How well do first-principles methods describe NaAsF6 (R-3)?

Lattice constant a. Measurements give 5.336 Å (powder XRD). Calculations give 5.071 Å with r²SCAN and 5.381 Å with GGA-PBEsol.

Lattice constant c. Experiment gives 13.979 Å (powder XRD). Calculations give 14.32 Å with GGA-PBE, 14.25 Å with GGA-PBEsol and 14.14 Å with r²SCAN.